[PBE+D3] BN (space group F-43m), -1.5% biaxial strain in the (001) plane: energy relative to the unstrained structure = 7.848 meV atom⁻¹, average in-plane stress (tensile positive) = -14.07 GPa
[PBEsol] W3Ti2 (space group I4/mmm): electronic density of states near the Fermi level (within about 0.2 eV) = 1.157 states/eV per atom, unscreened plasma energy averaged over polarisation directions = 5.290 eV, Drude ħω_p (ab-plane component) = 5.754 eV, c-axis Drude plasma frequency = 4.209 eV, direction-averaged ρλ = 7.245 10⁻¹⁶ Ω m², in-plane ρ0 × λ (⊥ c) = 6.027 10⁻¹⁶ Ω m²
[r2SCAN] Na2PtH4 (space group I4/mmm), +1% biaxial strain in the (001) plane: calculated band-gap energy = 2.59 eV
[r2SCAN] cubic boron monoarsenide (space group F-43m): volume = 13.7 Å³/atom [observed: volume = 13.63 Å³/atom (diffraction)]
[HSE06] wurtzite boron monophosphide, -3.6% biaxial strain in the (11-20) plane, other dimensions held: calculated band-gap energy = 1.00 eV [observed: unstrained BP (zinc blende, F-43m): band gap = 2.0 eV]
[r2SCAN] fluorite-type niobium dihydride: electronic density of states near the Fermi level (within about 0.2 eV) = 0.318 states/eV per atom, ⟨vF⟩ = 5.661 10⁵ m/s, unscreened plasma energy averaged over polarisation directions = 6.053 eV, direction-averaged ρλ = 8.185 10⁻¹⁶ Ω m²
[rSCAN] gallium monoarsenide (GaAs), +2.4% uniaxial strain along [110]: volume = 23.2 Å³/atom [observed: unstrained GaAs (F-43m): volume = 22.59 Å³/atom (diffraction)]
[WC] ScNiSb (space group F-43m), on the lattice of LuNiSb: calculated band-gap energy = 0.25 eV [observed: unstrained ScNiSb (F-43m): band gap = 0.38 eV (Arrhenius fit of resistivity)]